diopside (MgCaSi2O6) by RPBE → bulk elastic modulus 86 GPa; vs lab value: bulk modulus 108 GPa (diopside, single crystal, 298 K)
Nb [Im-3m, No. 229] by r2SCAN+D3 → bulk elastic modulus 182 GPa; vs lab value: bulk modulus 169 GPa (bcc)
Be12Ti [I4/mmm, No. 139] by PET-OMat, Reuss's bound at 300 K, on a structure that the potential relaxed and DFT didn't → bulk elastic modulus 112 GPa; vs lab value: bulk modulus 123 GPa
alpha-CsCl [Pm-3m, No. 221] by r2SCAN0 → bulk elastic modulus 19 GPa; vs lab value: bulk modulus 17.1 GPa (piston volume)
NbSe3 [P21/m, No. 11] by vdW-DF2 → bulk elastic modulus 32 GPa
kieserite-type FeSO4·H2O by PBEsol, Reuss's bound, as under hydrostatic pressure → bulk elastic modulus 47 GPa; vs lab value: bulk modulus 45 GPa (high-pressure diffraction)
β-K2SO4 by HSE06+D3 → bulk elastic modulus 37 GPa
PbFeO(BO3) [Pnma] by r2SCAN, Reuss's bound, as under hydrostatic pressure → bulk elastic modulus 55 GPa
CuSe3Br [Pmna, No. 53] by RPBE, Reuss's bound, as under hydrostatic pressure (remark: it relaxed far from the starting structure) → bulk elastic modulus 9 GPa
barite (BaSO4) by vdW-DF2 → bulk elastic modulus 54 GPa; vs lab value: bulk modulus 55 GPa (barite, 298 K, adiabatic, Voigt-Reuss-Hill average)
scheelite HfGeO4 by r2SCAN+D3 → bulk elastic modulus 242 GPa; vs lab value: bulk modulus 242 GPa
rocksalt NaI by PET-MAD, Reuss's bound at 300 K, on a structure that the potential relaxed and DFT didn't → bulk elastic modulus 16 GPa; vs lab value: bulk modulus 16.1 GPa (295 K, average of room-temperature measurements in Landolt-Börnstein)
1T-VSe2 [P-3m1, No. 164] by DFT-LDA → bulk elastic modulus 53 GPa; vs lab value: bulk modulus 46.5 GPa (1T trigonal, 300 K, high-pressure powder x-ray diffraction)
α-Sr3(PO4)2 [R-3m] by r2SCANh → bulk elastic modulus 98 GPa; vs lab value: bulk modulus 89.5 GPa (powder, room-temperature synchrotron XRD in multianvil press to 20 GPa)
C54-TiSi2 by PBE+D3 → bulk elastic modulus 157 GPa; vs lab value: bulk modulus 148.9 GPa (single crystal, Hill average of Nakamura's measured elastic constants)
Cu [Fm-3m, No. 225] by AM05 → bulk elastic modulus 166 GPa; vs lab value: bulk modulus 142 GPa (fcc)